Relaxed structures from a DFT study of Ir on Si's site in Si2CN4 (Aea2)

They can include metastable forms and reference structures, such as a clean host or a free molecule. Learned potentials proposed many of the starting structures, and made any amorphous part.

A periodic cell (C12IrN48Si23, charge -1), relaxed in r2SCAN with forces of up to 0.19 eV/Å left:
84
Lattice="10.9346 0 0 5.4673 -6.963 -7.2743 5.4673 6.963 -7.2743" pbc="T T T"
C 16.37 0.043 -14.309
C 11.024 -0.231 -13.79
N 11.242 0.869 -13.349
N 13.621 -1.212 -11.955
N 19.295 -1.213 -11.921
C 19.153 -0.009 -11.924
N 18.989 1.187 -11.87
C 13.651 -0.01 -11.829
N 13.684 1.183 -11.64
Si 15.809 -2.632 -9.778
Si 13.169 -4.164 -9.722
Si 7.602 -4.022 -9.706
Si 10.44 -2.827 -9.742
Si 11.459 2.828 -9.699
Si 16.984 2.88 -9.73
Si 14.201 4.116 -9.704
Si 8.759 4.276 -9.729
N 15.762 -0.935 -9.639
C 16.285 0.146 -9.552
N 10.772 -1.179 -9.505
C 10.895 0.022 -9.479
N 10.999 1.223 -9.382
N 16.796 1.233 -9.417
N 17.146 -3.343 -9.095
N 11.659 -3.777 -8.977
N 8.957 -3.244 -8.977
N 14.373 -3.19 -8.988
N 12.987 3.135 -8.953
N 7.537 3.321 -8.972
N 15.716 3.754 -8.966
N 10.274 3.892 -8.979
Ir 6.065 -4.593 -7.474
Si 11.487 -4.104 -7.292
Si 8.749 -2.854 -7.3
Si 14.277 -2.882 -7.296
Si 7.705 2.807 -7.333
Si 13.119 2.759 -7.281
Si 15.89 4.047 -7.277
Si 10.409 4.182 -7.284
C 8.242 -0.017 -7.171
N 8.179 1.191 -7.178
N 8.316 -1.219 -7.118
N 11.05 -5.724 -7.043
N 13.922 -1.239 -7.003
C 13.665 -0.064 -7.043
N 13.397 1.114 -7.02
N 5.335 5.624 -6.98
N 10.743 5.811 -6.965
N 6.174 3.031 -6.56
N 8.885 3.797 -6.567
N 7.675 -3.902 -6.501
N 13.008 -3.804 -6.549
N 15.736 -3.306 -6.534
N 10.302 -3.09 -6.55
N 11.615 3.194 -6.54
N 14.37 3.681 -6.54
Si 13.185 -4.129 -4.868
Si 5.009 -2.9 -4.907
Si 10.42 -2.775 -4.862
Si 6.019 2.746 -4.868
Si 11.444 2.872 -4.851
Si 14.225 4.111 -4.886
Si 8.693 4.165 -4.902
Si 7.718 -4.209 -4.833
N 5.42 -1.255 -4.676
N 10.762 -1.136 -4.573
C 5.516 -0.059 -4.627
C 10.875 0.065 -4.599
N 10.973 1.268 -4.556
N 5.608 1.145 -4.508
N 10.239 3.919 -4.182
N 6.203 -3.819 -4.084
N 11.663 -3.737 -4.131
N 8.915 -3.16 -4.11
N 3.456 -3.123 -4.114
N 7.546 3.113 -4.136
N 13.018 3.113 -4.15
N 4.817 3.77 -4.145
N 2.915 -0.995 -2.224
C 8.196 -0.028 -2.172
N 8.326 -1.226 -2.143
N 8.06 1.171 -2.133
C 2.493 0.121 -2.041
N 2.048 1.261 -1.834

A periodic cell (C12IrN48Si23, charge +1), relaxed in r2SCAN with forces of up to 0.16 eV/Å left:
84
Lattice="10.9346 0 0 5.4673 -6.963 -7.2743 5.4673 6.963 -7.2743" pbc="T T T"
C 16.393 0.024 -14.301
N 19.292 -1.192 -11.917
C 13.619 -0.007 -11.883
C 19.175 0.012 -11.903
N 13.488 1.191 -11.871
N 13.729 -1.208 -11.841
N 19.062 1.213 -11.837
Si 13.155 -4.197 -9.711
Si 7.697 -4.106 -9.71
Si 10.462 -2.797 -9.728
Si 15.812 -2.699 -9.737
Si 11.454 2.836 -9.692
Si 17.011 2.812 -9.726
Si 14.228 4.11 -9.687
Si 8.756 4.236 -9.701
C 10.911 0.031 -9.454
C 16.404 0.05 -9.47
N 10.78 -1.168 -9.439
N 15.918 -1.054 -9.432
N 11.028 1.231 -9.404
N 16.88 1.153 -9.446
N 11.662 -3.768 -8.959
N 17.166 -3.506 -9.024
N 8.962 -3.221 -8.977
N 12.978 3.174 -8.953
N 15.72 3.643 -8.953
N 10.27 3.866 -8.957
N 14.385 -3.252 -8.947
N 7.538 3.291 -8.946
Ir 5.899 -4.384 -7.34
Si 11.471 -4.136 -7.285
Si 8.773 -2.806 -7.316
Si 14.156 -2.814 -7.301
Si 7.737 2.809 -7.302
Si 13.12 2.803 -7.28
Si 15.898 3.931 -7.285
Si 10.423 4.18 -7.265
N 15.92 -5.981 -7.071
N 8.318 -1.2 -7.112
C 8.277 0.006 -7.146
C 13.614 -0.018 -7.069
N 8.242 1.21 -7.134
C 16.19 6.74 -7.098
N 11.023 -5.737 -7.029
N 13.737 -1.217 -7.043
N 13.485 1.177 -7.033
N 5.431 5.567 -7.026
N 10.817 5.789 -6.96
N 7.588 -3.787 -6.524
N 12.997 -3.82 -6.534
N 10.28 -3.126 -6.537
N 15.686 -3.098 -6.501
N 6.197 3.02 -6.531
N 11.623 3.182 -6.521
N 14.379 3.726 -6.532
N 8.896 3.824 -6.535
Si 13.172 -4.136 -4.851
Si 10.422 -2.794 -4.853
Si 14.236 4.146 -4.868
Si 8.73 4.161 -4.863
Si 7.687 -4.136 -4.837
Si 4.967 -2.786 -4.811
Si 6.033 2.786 -4.833
Si 11.471 2.835 -4.84
N 5.404 -1.189 -4.565
N 10.787 -1.168 -4.57
C 10.917 0.031 -4.584
C 5.49 0.011 -4.544
N 5.568 1.21 -4.452
N 11.041 1.232 -4.528
N 6.161 -3.795 -4.103
N 11.647 -3.776 -4.119
N 8.907 -3.171 -4.097
N 3.43 -3.113 -4.101
N 7.559 3.133 -4.113
N 13.032 3.138 -4.12
N 4.836 3.828 -4.138
N 10.269 3.865 -4.126
N 2.956 -1.054 -2.206
C 8.242 -0.045 -2.158
N 7.98 1.129 -2.18
N 8.515 -1.218 -2.068
C 2.589 0.079 -2.069
N 2.185 1.226 -1.88

A periodic cell (C12IrN48Si23, charge +1, atomic moments summing to 1.6 μB), relaxed in r2SCAN with forces of up to 0.24 eV/Å left:
84
Lattice="10.9346 0 0 5.4673 -6.963 -7.2743 5.4673 6.963 -7.2743" pbc="T T T"
C 16.428 0.022 -14.304
N 13.411 1.186 -12.132
C 13.623 0.011 -11.951
N 19.243 -1.233 -11.889
C 19.156 -0.025 -11.892
N 19.069 1.18 -11.84
N 13.807 -1.163 -11.745
Si 13.144 -4.187 -9.718
Si 7.715 -4.13 -9.681
Si 10.459 -2.793 -9.728
Si 15.817 -2.717 -9.706
Si 11.461 2.839 -9.689
Si 17.006 2.834 -9.696
Si 14.217 4.103 -9.677
Si 8.772 4.236 -9.697
N 10.804 -1.167 -9.463
C 10.915 0.033 -9.477
N 16.041 -1.091 -9.379
C 16.438 0.047 -9.414
N 11.015 1.234 -9.432
N 16.832 1.183 -9.383
N 11.652 -3.766 -8.955
N 17.144 -3.605 -9.016
N 8.949 -3.181 -8.968
N 14.372 -3.246 -8.951
N 12.985 3.142 -8.94
N 7.54 3.321 -8.934
N 15.722 3.696 -8.937
N 10.283 3.871 -8.943
N 15.73 -5.969 -7.502
Ir 6.003 -4.488 -7.326
Si 11.467 -4.139 -7.281
Si 14.195 -2.879 -7.28
Si 8.807 -2.714 -7.311
Si 13.111 2.747 -7.266
Si 7.737 2.895 -7.278
Si 15.867 3.994 -7.261
C 15.978 6.782 -7.256
Si 10.453 4.189 -7.248
N 8.449 -1.092 -7.131
C 8.34 0.108 -7.124
N 8.25 1.306 -7.071
N 10.979 -5.735 -7.039
N 13.843 -1.263 -6.982
C 13.64 -0.076 -7.041
N 13.433 1.11 -7.042
N 5.28 5.642 -6.958
N 10.933 5.781 -6.96
N 12.991 -3.847 -6.526
N 7.574 -3.626 -6.525
N 15.686 -3.243 -6.483
N 10.292 -3.113 -6.529
N 6.198 3.109 -6.527
N 11.614 3.141 -6.5
N 14.361 3.671 -6.512
N 8.906 3.912 -6.52
Si 7.698 -4.108 -4.866
Si 14.217 4.111 -4.855
Si 13.179 -4.162 -4.842
Si 4.966 -2.818 -4.836
Si 10.438 -2.816 -4.837
Si 6.035 2.799 -4.846
Si 11.463 2.806 -4.815
Si 8.748 4.194 -4.835
N 5.396 -1.205 -4.646
C 5.507 -0.005 -4.627
N 10.786 -1.19 -4.53
C 10.904 0.01 -4.542
N 5.611 1.193 -4.545
N 11.014 1.212 -4.479
N 6.183 -3.785 -4.098
N 11.656 -3.8 -4.102
N 8.927 -3.213 -4.081
N 3.437 -3.128 -4.09
N 13.032 3.087 -4.091
N 7.552 3.17 -4.115
N 4.819 3.8 -4.124
N 10.282 3.859 -4.101
N 2.981 -1.041 -2.192
C 8.178 -0.051 -2.208
N 7.921 1.123 -2.242
N 8.436 -1.228 -2.112
C 2.616 0.08 -1.983
N 2.228 1.231 -1.739

A periodic cell (C12IrN48Si23, charge +3), relaxed in r2SCAN with forces of up to 0.28 eV/Å left:
84
Lattice="10.9346 0 0 5.4673 -6.963 -7.2743 5.4673 6.963 -7.2743" pbc="T T T"
C 16.432 -0.007 -14.306
N 13.431 1.177 -12.083
N 19.216 -1.2 -11.867
C 13.657 -0.001 -11.934
C 19.139 0.005 -11.875
N 13.861 -1.174 -11.757
N 19.066 1.21 -11.827
Si 7.763 -4.172 -9.71
Si 13.142 -4.179 -9.708
Si 10.454 -2.778 -9.706
Si 15.823 -2.754 -9.727
Si 11.462 2.838 -9.678
Si 16.983 2.805 -9.705
Si 14.218 4.132 -9.68
Si 8.739 4.171 -9.675
N 10.757 -1.163 -9.369
C 10.952 0.025 -9.428
C 16.461 -0.012 -9.388
N 11.146 1.212 -9.417
N 16.746 1.152 -9.42
N 16.169 -1.182 -9.268
N 17.156 -3.668 -9.02
N 8.939 -3.188 -8.962
N 11.656 -3.758 -8.945
N 14.39 -3.248 -8.93
N 7.519 3.227 -8.926
N 12.964 3.228 -8.936
N 15.709 3.667 -8.933
N 10.248 3.809 -8.938
N 15.964 -5.93 -7.39
Ir 5.902 -4.309 -7.265
Si 11.478 -4.166 -7.277
Si 8.803 -2.751 -7.312
Si 14.118 -2.776 -7.294
Si 7.71 2.837 -7.258
Si 13.111 2.831 -7.266
Si 15.859 3.953 -7.26
Si 10.421 4.154 -7.252
C 16.152 6.787 -7.207
N 13.716 -1.188 -7.066
C 8.275 0.034 -7.058
C 13.618 0.016 -7.09
N 13.516 1.209 -7.066
N 11.088 -5.77 -7.016
N 8.411 -1.166 -7.018
N 8.145 1.225 -7.044
N 5.328 5.623 -7.012
N 10.841 5.761 -6.988
N 12.994 -3.806 -6.518
N 7.539 -3.688 -6.505
N 10.257 -3.191 -6.519
N 15.669 -3.043 -6.473
N 6.178 3.094 -6.506
N 11.608 3.145 -6.503
N 8.888 3.844 -6.516
N 14.353 3.756 -6.504
Si 7.688 -4.14 -4.806
Si 13.165 -4.146 -4.837
Si 4.945 -2.758 -4.756
Si 10.427 -2.829 -4.839
Si 6.014 2.831 -4.817
Si 11.469 2.795 -4.826
Si 8.742 4.167 -4.84
Si 14.202 4.157 -4.836
N 10.792 -1.202 -4.61
C 10.929 -0.005 -4.579
N 5.398 -1.173 -4.514
C 5.481 0.033 -4.538
N 5.565 1.23 -4.502
N 11.062 1.193 -4.477
N 6.149 -3.8 -4.104
N 11.639 -3.811 -4.098
N 8.907 -3.186 -4.083
N 3.417 -3.124 -4.081
N 13.022 3.115 -4.093
N 7.537 3.177 -4.095
N 10.276 3.832 -4.104
N 4.813 3.854 -4.109
C 8.25 -0.021 -2.182
N 7.941 1.141 -2.196
N 8.575 -1.182 -2.093
N 2.94 -1.14 -2.142
C 2.665 0.02 -2.055
N 2.367 1.194 -1.889

A periodic cell (C12IrN48Si23, charge -3, atomic moments summing to 1.7 μB), relaxed in r2SCAN with forces of up to 0.16 eV/Å left:
84
Lattice="10.9346 0 0 5.4673 -6.963 -7.2743 5.4673 6.963 -7.2743" pbc="T T T"
C 16.413 0.036 -14.327
C 10.916 -0.106 -14.208
C 19.17 -0.009 -11.961
N 18.938 1.172 -12.003
N 19.376 -1.196 -11.862
C 13.673 0.009 -11.858
N 13.721 -1.201 -11.836
N 13.636 1.212 -11.812
Si 7.648 -4.21 -9.732
Si 13.147 -4.125 -9.707
Si 15.916 -2.91 -9.681
Si 10.38 -2.842 -9.717
Si 16.976 2.773 -9.711
Si 8.777 4.092 -9.703
Si 14.271 4.146 -9.654
N 10.671 -1.179 -9.557
Si 11.533 2.812 -9.633
N 16.351 -1.257 -9.462
C 16.473 -0.062 -9.487
N 16.603 1.145 -9.471
C 10.948 -0.01 -9.449
N 11.215 1.16 -9.293
N 17.043 -4.014 -9.193
N 11.627 -3.762 -8.955
N 8.882 -3.233 -8.959
N 14.308 -3.08 -9.023
N 7.556 3.113 -8.949
N 13.04 3.209 -8.882
N 10.271 3.747 -8.903
N 15.78 3.74 -8.927
N 13.07 -1.09 -7.512
Si 14.041 -2.537 -7.377
Si 11.493 -4.094 -7.271
Si 8.711 -2.88 -7.272
Si 7.706 2.77 -7.268
Si 10.396 4.163 -7.25
C 13.285 0.066 -7.225
Si 13.163 2.851 -7.217
Si 15.972 4.112 -7.245
N 8.426 -1.204 -7.117
C 8.309 -0.012 -7.08
N 11.168 -5.742 -7.023
Ir 5.468 -3.881 -6.957
N 8.23 1.193 -6.989
N 10.729 5.813 -7.029
N 5.389 -5.886 -6.932
N 13.489 1.219 -6.9
N 5.587 5.618 -6.866
N 12.995 -3.686 -6.548
N 10.269 -3.159 -6.523
N 15.407 -2.146 -6.503
N 6.166 2.998 -6.533
N 11.642 3.249 -6.496
N 8.869 3.814 -6.528
N 14.418 3.795 -6.536
N 7.578 -3.761 -6.447
Si 13.199 -4.118 -4.897
Si 4.991 -2.867 -4.949
Si 14.261 4.13 -4.867
Si 7.684 -4.122 -4.822
Si 10.433 -2.819 -4.839
Si 6.018 2.697 -4.845
Si 11.479 2.862 -4.817
Si 8.712 4.161 -4.846
N 11.058 1.216 -4.667
N 10.827 -1.185 -4.581
C 10.946 0.017 -4.647
N 5.665 1.093 -4.514
C 5.57 -0.117 -4.408
N 5.484 -1.303 -4.218
N 13.046 3.155 -4.162
N 11.671 -3.791 -4.111
N 3.483 -3.251 -4.077
N 7.53 3.123 -4.122
N 4.818 3.716 -4.11
N 10.236 3.841 -4.138
N 6.234 -3.806 -3.978
N 8.944 -3.165 -4.046
N 2.761 1.144 -2.316
C 2.818 -0.055 -2.244
N 2.892 -1.259 -2.125
N 8.503 -1.166 -2.068
C 8.274 0.019 -2.129
N 8.04 1.203 -2.133

A periodic cell (C12IrN48Si23, charge -2, atomic moments summing to 0.8 μB), relaxed in r2SCAN with forces of up to 0.22 eV/Å left:
84
Lattice="10.9346 0 0 5.4673 -6.963 -7.2743 5.4673 6.963 -7.2743" pbc="T T T"
C 16.363 0.053 -14.312
C 10.988 -0.239 -13.767
N 11.208 0.849 -13.309
N 13.599 -1.197 -11.967
N 19.302 -1.231 -11.936
C 19.154 -0.029 -11.928
N 18.975 1.165 -11.86
C 13.641 0.007 -11.831
N 13.688 1.196 -11.627
Si 15.79 -2.627 -9.784
Si 13.164 -4.16 -9.73
Si 7.568 -4.023 -9.665
Si 10.426 -2.842 -9.735
N 15.742 -0.918 -9.667
Si 11.476 2.826 -9.708
Si 16.995 2.88 -9.729
Si 14.218 4.117 -9.689
Si 8.772 4.27 -9.737
C 16.28 0.152 -9.566
N 10.762 -1.185 -9.527
C 10.895 0.015 -9.496
N 11.009 1.217 -9.396
N 16.808 1.232 -9.418
N 17.122 -3.314 -9.104
N 11.656 -3.783 -8.98
N 8.954 -3.263 -8.961
N 14.338 -3.158 -9.01
N 7.548 3.318 -8.974
N 15.727 3.743 -8.952
N 10.287 3.883 -8.978
N 12.998 3.128 -8.944
Ir 5.987 -4.688 -7.56
Si 11.498 -4.094 -7.29
Si 8.77 -2.867 -7.271
Si 14.299 -2.917 -7.302
Si 13.115 2.737 -7.274
Si 7.713 2.811 -7.334
Si 15.891 4.044 -7.265
Si 10.414 4.186 -7.285
C 8.28 -0.004 -7.183
N 8.203 1.206 -7.174
N 8.373 -1.201 -7.149
N 11.025 -5.711 -7.04
N 13.913 -1.265 -7.003
C 13.644 -0.094 -7.043
N 13.361 1.085 -7.019
N 5.308 5.615 -6.973
N 10.755 5.818 -6.975
N 13.027 -3.84 -6.557
N 10.36 -3.042 -6.551
N 6.181 3.027 -6.559
N 8.883 3.817 -6.574
N 7.729 -3.872 -6.474
N 15.745 -3.325 -6.546
N 11.617 3.199 -6.533
N 14.374 3.642 -6.531
Si 7.748 -4.181 -4.853
Si 13.202 -4.145 -4.873
Si 5.024 -2.923 -4.936
Si 10.442 -2.763 -4.855
Si 6.02 2.737 -4.87
Si 14.222 4.084 -4.88
Si 8.684 4.187 -4.909
Si 11.44 2.885 -4.838
N 5.411 -1.264 -4.693
C 5.518 -0.07 -4.64
C 10.877 0.078 -4.58
N 10.949 1.283 -4.56
N 10.786 -1.125 -4.535
N 5.615 1.135 -4.518
N 10.229 3.941 -4.196
N 6.228 -3.804 -4.084
N 11.683 -3.735 -4.13
N 3.478 -3.153 -4.114
N 8.949 -3.154 -4.083
N 7.544 3.119 -4.146
N 13.012 3.109 -4.131
N 4.815 3.752 -4.139
N 2.934 -1.008 -2.243
C 8.193 -0.029 -2.167
N 8.026 1.165 -2.163
N 8.333 -1.227 -2.113
C 2.481 0.104 -2.074
N 2.011 1.23 -1.881

A periodic cell (C12IrN48Si23, charge -2, atomic moments summing to 2.4 μB), relaxed in r2SCAN:
84
Lattice="10.9346 0 0 5.4673 -6.963 -7.2743 5.4673 6.963 -7.2743" pbc="T T T"
C 16.378 0.051 -14.361
C 10.794 -0.243 -13.785
N 10.604 0.85 -13.302
N 19.356 -1.19 -11.912
N 13.799 -1.139 -11.916
C 19.1 -0.012 -11.912
C 13.647 0.057 -11.824
N 18.8 1.151 -11.842
N 13.5 1.242 -11.658
Si 7.704 -4.18 -9.761
Si 13.169 -4.108 -9.726
Si 15.916 -2.865 -9.724
Si 10.416 -2.8 -9.736
Si 16.949 2.788 -9.733
Si 11.484 2.87 -9.733
Si 8.717 4.112 -9.704
Si 14.247 4.168 -9.7
N 10.733 -1.147 -9.536
C 10.929 0.043 -9.527
C 16.429 -0.035 -9.494
N 11.116 1.234 -9.454
N 16.557 1.166 -9.496
N 16.297 -1.228 -9.433
N 17.107 -3.896 -9.153
N 11.658 -3.729 -8.978
N 8.923 -3.21 -8.992
N 14.377 -3.151 -8.99
N 7.53 3.103 -8.96
N 12.995 3.226 -8.968
N 15.747 3.745 -8.961
N 10.249 3.808 -8.961
Ir 5.76 -4.652 -7.295
Si 11.494 -4.089 -7.301
Si 8.74 -2.888 -7.297
Si 14.21 -2.761 -7.302
Si 7.709 2.757 -7.284
Si 13.141 2.846 -7.299
Si 15.936 4.072 -7.283
Si 10.4 4.18 -7.296
N 13.525 -1.181 -7.243
C 13.522 0.019 -7.152
N 11.057 -5.716 -7.076
N 8.334 -1.234 -7.106
C 8.265 -0.036 -7.079
N 8.213 1.173 -6.995
N 13.498 1.222 -7.014
N 5.562 5.599 -6.956
N 10.764 5.816 -7.043
N 13.018 -3.801 -6.553
N 10.318 -3.083 -6.559
N 6.167 3.009 -6.553
N 8.879 3.815 -6.561
N 14.389 3.78 -6.567
N 7.679 -3.891 -6.513
N 15.671 -2.863 -6.503
N 11.631 3.229 -6.549
Si 13.143 -4.157 -4.877
Si 7.687 -4.107 -4.872
Si 4.918 -2.76 -4.853
Si 10.421 -2.774 -4.868
Si 6.041 2.788 -4.857
Si 11.486 2.876 -4.866
Si 14.247 4.144 -4.9
Si 8.738 4.207 -4.887
N 10.79 -1.145 -4.581
C 10.941 0.051 -4.635
N 11.083 1.248 -4.633
N 5.725 1.182 -4.488
C 5.439 0.012 -4.437
N 5.15 -1.149 -4.302
N 13.037 3.176 -4.177
N 10.261 3.865 -4.164
N 11.635 -3.754 -4.122
N 6.182 -3.691 -4.108
N 3.427 -3.245 -4.085
N 8.918 -3.125 -4.098
N 7.549 3.207 -4.131
N 4.821 3.782 -4.141
N 2.743 1.157 -2.354
C 2.762 -0.043 -2.271
C 8.248 0.026 -2.18
N 8.005 1.206 -2.206
N 2.789 -1.248 -2.147
N 8.48 -1.156 -2.1

A periodic cell (C12IrN48Si23, atomic moments summing to 0.8 μB), relaxed in r2SCAN with forces of up to 0.24 eV/Å left:
84
Lattice="10.9346 0 0 5.4673 -6.963 -7.2743 5.4673 6.963 -7.2743" pbc="T T T"
C 16.395 0.036 -14.305
N 19.305 -1.207 -11.93
C 13.605 0 -11.896
C 19.175 -0.004 -11.895
N 13.478 1.197 -11.894
N 13.71 -1.202 -11.841
N 19.037 1.194 -11.803
Si 13.172 -4.192 -9.715
Si 7.669 -4.069 -9.688
Si 10.473 -2.806 -9.736
Si 15.827 -2.678 -9.725
Si 11.453 2.844 -9.697
Si 17.016 2.823 -9.718
Si 14.225 4.096 -9.689
Si 8.761 4.269 -9.704
N 10.789 -1.165 -9.476
N 15.849 -1.005 -9.496
C 10.902 0.037 -9.473
C 16.377 0.079 -9.483
N 10.998 1.239 -9.408
N 16.894 1.167 -9.416
N 11.679 -3.762 -8.961
N 17.187 -3.423 -9.027
N 14.395 -3.253 -8.954
N 8.986 -3.235 -8.977
N 15.719 3.649 -8.952
N 10.277 3.892 -8.954
N 12.981 3.15 -8.949
N 7.542 3.326 -8.944
Ir 5.958 -4.506 -7.398
Si 11.48 -4.122 -7.284
Si 14.219 -2.873 -7.281
Si 8.785 -2.798 -7.315
Si 7.742 2.833 -7.303
Si 13.123 2.765 -7.276
Si 15.904 3.958 -7.28
Si 10.436 4.189 -7.258
N 8.399 -1.162 -7.168
C 8.326 0.039 -7.176
N 10.994 -5.724 -7.051
C 13.627 -0.063 -7.06
N 8.272 1.245 -7.142
N 15.762 -6.015 -6.975
N 13.794 -1.255 -7.026
N 13.45 1.131 -7.034
N 5.447 5.565 -7.024
C 16.075 6.728 -7.04
N 10.849 5.797 -6.949
N 13.004 -3.843 -6.533
N 7.608 -3.743 -6.532
N 15.705 -3.192 -6.502
N 10.305 -3.098 -6.538
N 6.201 3.02 -6.537
N 11.628 3.174 -6.516
N 14.383 3.689 -6.532
N 8.903 3.849 -6.536
Si 7.683 -4.12 -4.873
Si 4.97 -2.824 -4.86
Si 14.246 4.122 -4.872
Si 8.737 4.176 -4.86
Si 13.183 -4.145 -4.848
Si 10.429 -2.795 -4.849
Si 6.048 2.768 -4.842
Si 11.473 2.841 -4.829
N 5.378 -1.206 -4.596
C 5.495 -0.011 -4.568
C 10.906 0.037 -4.567
N 10.778 -1.163 -4.545
N 5.6 1.188 -4.467
N 11.023 1.239 -4.518
N 6.173 -3.784 -4.095
N 11.656 -3.774 -4.114
N 8.916 -3.183 -4.098
N 3.434 -3.114 -4.093
N 7.572 3.13 -4.121
N 13.046 3.114 -4.118
N 4.848 3.807 -4.142
N 10.279 3.885 -4.127
N 2.933 -1.005 -2.196
C 8.228 -0.053 -2.167
N 7.981 1.125 -2.192
N 8.473 -1.233 -2.079
C 2.522 0.108 -2.004
N 2.085 1.25 -1.785

A periodic cell (C12IrN48Si23, charge +2, atomic moments summing to 0.8 μB), relaxed in r2SCAN:
84
Lattice="10.9346 0 0 5.4673 -6.963 -7.2743 5.4673 6.963 -7.2743" pbc="T T T"
C 16.417 0.012 -14.308
N 13.481 1.185 -12.035
N 19.249 -1.198 -11.895
C 13.643 -0.006 -11.923
C 19.156 0.007 -11.9
N 19.072 1.211 -11.853
N 13.785 -1.194 -11.774
Si 13.138 -4.191 -9.713
Si 7.74 -4.148 -9.718
Si 10.455 -2.787 -9.726
Si 15.813 -2.735 -9.73
Si 11.46 2.829 -9.689
Si 16.993 2.809 -9.719
Si 14.224 4.128 -9.686
Si 8.751 4.197 -9.69
N 10.78 -1.172 -9.407
C 10.935 0.022 -9.448
C 16.441 0.011 -9.422
N 11.085 1.216 -9.422
N 16.788 1.157 -9.44
N 16.09 -1.142 -9.326
N 11.646 -3.768 -8.957
N 17.15 -3.632 -9.017
N 8.939 -3.185 -8.976
N 12.975 3.195 -8.953
N 10.263 3.831 -8.951
N 14.377 -3.245 -8.947
N 7.528 3.257 -8.942
N 15.718 3.668 -8.947
N 15.936 -5.948 -7.334
Ir 5.898 -4.334 -7.276
Si 11.466 -4.151 -7.287
Si 14.123 -2.79 -7.309
Si 8.794 -2.749 -7.325
Si 7.724 2.835 -7.285
Si 13.111 2.813 -7.28
Si 15.874 3.946 -7.277
Si 10.423 4.175 -7.263
C 16.147 6.771 -7.186
N 8.345 -1.168 -7.055
N 13.713 -1.203 -7.052
C 8.277 0.038 -7.093
C 13.608 -0.001 -7.078
N 8.218 1.237 -7.081
N 11.037 -5.749 -7.023
N 13.497 1.192 -7.049
N 5.343 5.606 -6.998
N 10.856 5.775 -6.981
N 12.99 -3.811 -6.532
N 7.55 -3.712 -6.532
N 10.264 -3.15 -6.534
N 15.665 -3.068 -6.488
N 6.187 3.067 -6.522
N 11.612 3.164 -6.516
N 14.362 3.735 -6.523
N 8.888 3.855 -6.529
Si 13.165 -4.143 -4.851
Si 8.734 4.164 -4.85
Si 14.216 4.152 -4.858
Si 7.692 -4.138 -4.83
Si 4.952 -2.774 -4.779
Si 10.425 -2.808 -4.85
Si 6.02 2.805 -4.83
Si 11.469 2.812 -4.839
N 5.418 -1.189 -4.552
N 10.796 -1.186 -4.583
C 5.486 0.017 -4.558
C 10.924 0.012 -4.58
N 5.553 1.215 -4.498
N 11.05 1.212 -4.505
N 6.156 -3.807 -4.114
N 11.641 -3.794 -4.114
N 8.905 -3.18 -4.095
N 3.422 -3.127 -4.093
N 7.546 3.149 -4.111
N 13.023 3.13 -4.11
N 4.819 3.835 -4.13
N 10.27 3.84 -4.113
N 2.959 -1.107 -2.192
C 8.237 -0.03 -2.173
N 7.956 1.139 -2.182
N 8.534 -1.197 -2.091
C 2.657 0.045 -2.084
N 2.325 1.209 -1.906

A periodic cell (C12IrN48Si23, charge -5), relaxed in r2SCAN with forces of up to 0.34 eV/Å left:
84
Lattice="10.9346 0 0 5.4673 -6.963 -7.2743 5.4673 6.963 -7.2743" pbc="T T T"
C 11.185 -0.122 -14.281
C 16.354 0.011 -14.314
N 13.477 -1.127 -11.982
C 13.514 0.082 -11.96
N 13.538 1.286 -11.87
N 19.299 -1.275 -11.771
C 19.12 -0.086 -11.826
N 18.937 1.111 -11.809
N 15.707 -2.785 -11.461
Si 13.182 -4.154 -9.67
Si 10.508 -2.842 -9.712
Si 11.473 2.823 -9.673
Si 8.756 4.147 -9.66
Si 7.824 -4.218 -9.573
Si 15.854 -2.933 -9.615
N 11.05 -1.228 -9.589
Si 16.925 2.801 -9.632
Si 14.192 4.107 -9.645
C 11.056 -0.025 -9.539
N 15.883 -1.088 -9.429
C 16.273 0.036 -9.386
N 11.066 1.18 -9.447
N 16.683 1.193 -9.271
N 11.637 -3.859 -8.928
N 9.036 -3.082 -8.941
N 14.219 -3.08 -8.906
N 12.976 3.133 -8.89
N 7.503 3.234 -8.916
N 10.251 3.745 -8.888
N 15.706 3.786 -8.897
Ir 6.233 -4.035 -8.09
Si 8.778 -2.716 -7.286
Si 11.445 -4.15 -7.24
Si 14.175 -2.86 -7.216
N 8.709 -1.004 -7.168
Si 13.052 2.788 -7.17
Si 7.66 2.908 -7.246
Si 10.438 4.105 -7.183
Si 15.82 4.193 -7.207
N 6.316 -6.062 -7.083
C 8.357 0.139 -7.082
N 10.805 5.778 -7.104
C 13.532 -0.06 -6.973
N 13.465 1.146 -7.02
N 10.964 -5.749 -6.925
N 13.593 -1.261 -6.874
N 8.038 1.295 -6.945
N 15.961 5.798 -6.87
N 12.957 -3.885 -6.476
N 7.556 -3.472 -6.461
N 15.621 -3.196 -6.486
N 10.305 -3.111 -6.49
N 6.15 3.218 -6.502
N 14.339 3.695 -6.463
N 8.856 3.887 -6.519
N 11.608 3.189 -6.405
N 10.859 1.143 -5
Si 7.646 -4.039 -4.908
Si 4.902 -2.876 -4.891
Si 13.127 -4.207 -4.803
Si 10.416 -2.819 -4.798
Si 6.045 2.798 -4.845
Si 14.172 4.031 -4.787
Si 8.705 4.28 -4.837
C 10.83 -0.026 -4.728
N 5.742 1.142 -4.668
C 5.471 -0.036 -4.612
N 5.209 -1.208 -4.507
N 10.818 -1.217 -4.451
Si 11.292 2.735 -4.333
N 6.154 -3.754 -4.059
N 7.55 3.178 -4.083
N 4.806 3.717 -4.091
N 11.608 -3.836 -4.049
N 3.413 -3.255 -4.037
N 8.901 -3.175 -4.041
N 13.005 3.082 -4.01
N 10.763 2.326 -2.679
N 3.245 1.201 -2.401
C 3.09 0.014 -2.28
C 8.142 -0.041 -2.151
N 2.952 -1.189 -2.134
N 8.279 -1.241 -2.116
N 7.942 1.143 -2.133
